AlIr [P2_13] was studied in BEEF-vdW, where its volume equals 14.4 A^3/atom.
Within HSE06+D3, NbOBr2 [C2/m] is found to have a theoretical minimum vertical band gap of 1.796 eV.
Within HSE06 hybrid DFT, Ca2SiSe4 [Cmmm] is found to have a photon energy at which the absorption coefficient reaches 10 μm⁻¹ of 3.025 eV, a spectral reflectance at 589 nm of 19.75 %, an index of refraction n for 589 nm light of 2.589, an optical extinction coefficient at a wavelength of 589 nm of 0.154, an index of refraction n for 193 nm light of 2.320 and an optical extinction coefficient at a wavelength of 193 nm of 2.227.
Measurements on unstrained La2Si2O7 (P-1) find a volume of 13.17 Å³/atom (diffraction). H-type La2Si2O7 [P-1] (-0.75% [010] uniaxial strain) was studied in r2SCAN meta-GGA, where its volume equals 13.2 A^3/atom.
Within r2SCAN meta-GGA, La2LuNiAl3Ge2 [Amm2] (+3% uniaxial strain along [010], other dimensions held) is found to have a DOS within ~0.2 eV of E_F of 0.472 states/eV per atom, a strain energy per atom of 4.340 meV/atom and a σ (uniaxial, tension positive) of 2.397 GPa.
AsSe2 [C2/m] was studied in PBEsol+D3, where its theoretical band gap equals 0.50 eV.
Within MS-B86bl, W4TaZrHf2Si4 [Amm2] is found to have a DOS within ~0.4 eV of E_F of 0.643 states/eV per atom.
Within r²SCAN0, Rb2SiH6 [Fm-3m] (-3% equibiaxial strain in (111)) is found to have a theoretical minimum vertical band gap of 4.680 eV, a strain energy per atom of 3.754 meV/atom and a mean biaxial stress (tension positive) of -1.333 GPa.
Within HSE06 hybrid DFT, ordered Hf0.8Zr0.2Fe [P4/mmm] is found to have a volume of 15.5 A^3/atom.
Within BEEF-vdW, Hg4Mg3Se2Te5 [R3m] is found to have a theoretical band gap of 0.00 eV.
Within PET-OMat-S (machine-learned potential), Al2GaSb3 [P3m1] (ordering with P3m1 symmetry, 33% of pairs unlike) is found to have a volume of 30.2 A^3/atom.
Within r2SCAN meta-GGA, TiMn2ZnO6 [R3] (+0.75% equibiaxial strain in (0001)) (remark: doubtful) is found to have a CBM effective mass of 2.28 m0.